Simulation summary

RaPbWO6 [P312]
functional: DFT (PBEsol)
wavenumber of the lowest-lying optical phonon at the Brillouin zone centre (negative if imaginary): 33.36 cm-1
average high-frequency dielectric constant: 5.023
n∞ (orientational average): 2.241

GaAlSb2 [C2/m]
functional: DFT (PBEsol)
remark: without LO-TO splitting
highest-frequency Γ mode without LO–TO splitting: 324 cm-1

LaFBrI [R3m]
functional: rVV10
wavenumber of the lowest-lying optical phonon at the Brillouin zone centre (negative if imaginary): 73.23 cm-1

cubic Zr3N4
functional: DFT (PBEsol)
E_f: -1.68 eV/atom

LuAsS2 [Cm]
functional: hybrid DFT (HSE06)
calculated lowest direct band-gap energy E_dir: 1.942 eV

HfTaW2Si2 [Fmm2]
functional: DFT (r2SCAN)
N(E) within ~0.2 eV of EF: 0.673 states/eV per atom

B3As2Bi [P3m1]
functional: DFT (r2SCAN)
remark: doubtful: it includes the strain energy of another functional's geometry
E_f: 0.33 eV/atom

Cs3AgTe [P63/m], -1% uniaxial strain along [0001]
functional: DFT (r2SCAN)
mean strain normal to the load axis: 0.218 %

Cd2PtO4 [Pbam]
functional: TASK
calculated lowest direct band-gap energy E_dir: 1.812 eV

Zr4CN3 [R-3m], at 9 GPa
functional: r2SCAN+SOC
mean atomic volume: 11.9 Å³ per atom

Sr2IrPtCN [F222]
functional: DFT (r2SCAN)
mean atomic volume: 19.2 Å³ per atom

Au2AlGaS4 [I-4]
functional: AM05
me*: 0.09 m_e

Nb3Cu [Cmmm], on the lattice of Nb3Pd
functional: hybrid DFT (HSE06)
calculated bandgap energy: 0.00 eV

K4Sr4AsPBi2 [I4mm]
functional: hybrid DFT (HSE06)
mean atomic volume: 41.5 Å³ per atom

Al6N2P2SbAs [P1]
functional: DFT (PBEsol)
remark: doubtful: it relaxed to a cell whose proportions differ from the given one's by over 8%
E_f: -0.55 eV/atom

Sc3GaO [Pm-3m], on the lattice of Sc3FeO
functional: DFT (r2SCAN)
N(E) within ~0.2 eV of EF: 0.603 states/eV per atom

Hf2Ti2GeSi [P4mm]
functional: hybrid DFT (HSE06)
wavenumber of the lowest-lying optical phonon at the Brillouin zone centre (negative if imaginary): 105.3 cm-1

Cu3TaS2Te2 [Cmm2], -3% uniaxial strain along [010]
functional: DFT (PBEsol)
mean atomic volume: 22.1 Å³ per atom

CsAuCdTe2 [Cmme]
functional: DFT (LDA)
calculated bandgap energy: 1.59 eV

ScY2AlN4 [P2/m]
functional: DFT (r2SCAN)
hole eff. mass (directional harmonic avg.): 0.380 m_e

Co4N [Pm-3m]
functional: HSEsol
remark: doubtful: the cells may be in different spin or electronic states, so their differences needn't come from the stated change
highest spin moment of any atom: 1.909 Bohr magnetons
expt.: Co4N (Pm-3m): ordered moment 1.43 μB (film, for Co, 300 K, XMCD)

LaCo2As2 [Fmmm]
functional: DFT (r2SCAN)
net spin moment: 0.40 Bohr magnetons per atom
expt.: LaCo2As2 (I4/mmm): saturation moment per atom 0.2 μB (single crystal, 2 K, magnetization against field)

BeHgZn2S4 [I-42m]
functional: WC
mean atomic volume: 19.1 Å³ per atom

Li4Zn4AsP3 [Cm]
functional: DFT (PBEsol)
longitudinal wave speed cL in a polycrystal: 5.547 km s⁻¹
transverse sound velocity vt of the polycrystalline aggregate: 3.271 km s⁻¹
Debye characteristic temperature from elastic data: 437.1 K

VNb4 [R-3m]
functional: DFT (PBEsol)
wavenumber of the lowest-lying optical phonon at the Brillouin zone centre (negative if imaginary): 137.9 cm-1
basal-plane resistivity due to electron-phonon scattering at 300 K: 31.23 μΩ-cm
e-ph resistivity at 300 K (I ∥ c): 27.61 μΩ-cm
λ: 1.429
electron mean free path (EMFP) at 300 K: 1.874 nm
expt.: V0.2Nb0.8 (alloy, Im-3m): electron–phonon coupling constant 0.688 (by McMillan's formula, McMillan formula with mu*=0.13)

LiIBr2 [R-3m]
functional: DFT (r2SCAN)
mean atomic volume: 31.5 Å³ per atom

Ba2Ca2As2O [I4/mmm]
functional: DFT (LDA)
remark: doubtful: it includes the strain energy of another functional's geometry
E_f: -1.84 eV/atom

K2NiF4-type Ba2SnO4, +3% uniaxial strain along [100]
functional: G0W0+BSE
exciton binding energy (lowest direct state): 0.517 eV
lowest optically allowed excitonic transition energy: 4.710 eV
BSE refractive index at 589 nm: 2.019

ZnGeO3 [Amm2]
functional: DFT (LDA)
calculated bandgap energy: 1.45 eV

Ga4PSb3 [Cm], -2.4% biaxial strain in the (001) plane
functional: optB88-vdW
N(E) within ~0.2 eV of EF: 0.035 states/eV per atom

InGa2P2Sb [Imm2]
functional: DFT (PBEsol)
VRH shear modulus G: 33.83 GPa
E_VRH: 86.46 GPa
Poisson's ratio (Hill): 0.278
Vickers hardness (empirical model): 5.109 GPa
longitudinal wave speed cL in a polycrystal: 4.705 km s⁻¹
transverse sound velocity vt of the polycrystalline aggregate: 2.610 km s⁻¹

V3Zn6Al2Ga [C2/m], -0.75% biaxial strain in the (001) plane
functional: PET-OMat-S (machine-learned potential)
remark: without LO-TO splitting
highest-frequency Γ mode without LO–TO splitting: 336 cm-1